[r2SCAN] CuIn2 (Fm-3m): DOS within ~0.4 eV of EF = 0.315 states/eV per atom
[mBEEF] KLiCu2Cl4(001) surface (I222), slab thickness = 16.0 Å (remark: doubtful: the result may owe much to the strain of another method's geometry): E_vac − E_VBM = 5.55 eV
[HSE06] Cd4HgS4Te(010) surface (Cm), slab thickness = 4.2 Å: theoretical VBM–CBM gap = 2.79 eV
[MACE-MPA-0 (machine-learned potential)] ScZr5Rh6 (Cmmm): average volume per atom = 17.8 Å^3/atom
[PBEsol] Pb4Cd2S3Se3 (C2/m): Voigt–Reuss–Hill shear modulus = 26.05 GPa, Hill Young's modulus EH = 68.40 GPa, Poisson's ratio νH in the Hill approximation = 0.313, polycrystalline longitudinal sound velocity = 3.530 km s⁻¹, vt (polycrystal) = 1.843 km s⁻¹
[GW (G0W0@r²SCAN)] AgHS (Aem2): theoretical VBM–CBM gap = 3.13 eV
[PET-OMat-S (machine-learned potential)] NbW4AlN6 (P3m1): bulk modulus = 261 GPa
[PBEsol] MnCuZn6 (P4/mmm): DOS within ~0.4 eV of EF = 0.379 states/eV per atom, spin polarization ratio near the Fermi energy = -27.07 %, highest spin magnetic moment among all atomic sites = 2.994 Bohr magnetons
[PBEsol] L21 NbCo2Al, neutral aluminum-on-niobium antisite defect, 32-atom supercell, referenced to the pure elements: defect formation energy = -0.40 eV
[HSE06] KBH4 (P42/nmc): average volume per atom = 12.3 Å^3/atom [experiment: volume 12.01 Å³/atom (diffraction)]
[PBEsol] L21 TiPd2In(110) surface, slab thickness = 6.7 Å: work function φ = 4.37 eV
[rVV10] Mo4SSe2Te5 (P3m1), neutral F interstitial, 36-atom cell, from the pure elements: defect formation energy = -1.02 eV
[r2SCAN] Y3LuCu4C4 (I-42m): volumetric mass density = 6.626 g/cm3, mean nearest-neighbour distance = 2.076 Å, lattice constant a = 5.281 Å, unit cell dimension c = 13.37 Å, Y–neighbour distance averaged over the 4 closest atoms = 2.521 Å, Lu–neighbour distance averaged over the 4 closest atoms = 2.462 Å
[MS-PBEl] BaPdCl4 (Pbcn), antimony-for-palladium substitution, 1 in every 4 substituted: net μ_spin per cell = 1.002 Bohr magnetons, highest spin magnetic moment among all atomic sites = 0.656 Bohr magnetons
[r2SCAN] CaCoSb2 (P4/nmm): formation enthalpy = -0.49 eV atom⁻¹
[HSE06] MoInF6 (R-3), niobium-for-molybdenum substitution, 1 in every 4 substituted: theoretical largest gap near EF = 1.983 eV, theoretical energy of the lowest unoccupied state relative to the highest occupied state = 1.983 eV, highest spin magnetic moment among all atomic sites = 2.020 Bohr magnetons